First-principles data

## Na2Ho2B2TeO10 in P21/c
r²SCAN results
ratio of bulk modulus to shear modulus: 2.25
longitudinal wave velocity: 5.62 km/s
transverse elastic wave velocity v_t: 2.97 km/s
average elastic wave velocity v_m: 3.32 km/s
T_D: 433 K
minimum phonon thermal conductivity: 1.2 W/m-K

## Li3N in P6/mmm
r²SCAN results
stiffness coefficient c11: 133 GPa
stiffness coefficient c12: 30.8 GPa
stiffness coefficient c13: 6.8 GPa
stiffness coefficient c33: 152 GPa
stiffness coefficient c44: 18.2 GPa
expt.: C11 114 GPa (acoustic slopes of measured phonon dispersion curves), C12 38 GPa (acoustic slopes of measured phonon dispersion curves), C33 118 GPa (acoustic slopes of measured phonon dispersion curves), C44 17 GPa (acoustic slopes of measured phonon dispersion curves)